Calculated properties

With PBEsol, we obtain for Pb3Se4 (space group C2/m) a volume per atom of 29.4 A^3/atom.
Calculations on 1T-ZrS2 with r²SCAN+D3(BJ) yield a volume per atom of 22.7 A^3/atom.
Calculations on BaGeBr6 (space group Fm-3m) with PET-MAD-S 1.6 (machine-learned potential) yield a volume per atom of 44.7 A^3/atom.
With PBEsol, we obtain for SmNaTl2Cl6 (space group Fm-3m) a volume per atom of 29.4 A^3/atom.
Calculations on SrBi4O6Br2 (space group I4/mmm) with r²SCAN+D3(BJ) yield a volume per atom of 19.0 A^3/atom.
With r²SCAN, we obtain for In4MgLiSr6 (space group C2/m) a volume per atom of 34.3 A^3/atom.
With PBEsol, we obtain for PdK2S2 (space group Immm) a volume per atom of 23.6 A^3/atom.
Calculations on VPd3 (space group P63/mmc) with rVV10 yield a volume per atom of 15.1 A^3/atom. In experiments on VPd3 (I4/mmm), the volume is 14.34 Å³/atom (diffraction).
Calculations on Rh3Mn2In (space group P4/mmm) (-1.6% [001] uniaxial strain) with MACE-MPA-0 (machine-learned potential) yield a volume per atom of 15.0 A^3/atom.
With rev-vdW-DF2, we obtain for GaHgCl4 (space group P-1) (4 GPa) a volume per atom of 22.9 A^3/atom.
Calculations on Li10SiP2Se12 (space group P42mc) (+1% [100] uniaxial strain) with r²SCAN yield a volume per atom of 22.6 A^3/atom.
Calculations on HgZn2Te3 (space group P1) (+2.4% [001] uniaxial strain) with SevenNet-l3i5+D3(BJ) (machine-learned potential) yield a volume per atom of 27.3 A^3/atom.
Calculations on hexagonal K3Bi (space group P63/mmc) with PBEsol yield a volume per atom of 44.1 A^3/atom. When K3Bi (P63/mmc) is measured, the volume is 45.17 Å³/atom (diffraction).
Calculations on Cu2Co7Ni (space group P3m1) (at 20 GPa) with EAM (force field) yield a volume per atom of 10.2 A^3/atom.
Calculations on Fe5VTa4 (space group P4/mmm) with r²SCAN+rVV10 (remark: doubtful) yield a volume per atom of 13.9 A^3/atom.
With MACE-MPA-0 (machine-learned potential), we obtain for Zn4Cd3S3Se4 (space group R3m) a volume per atom of 20.0 A^3/atom.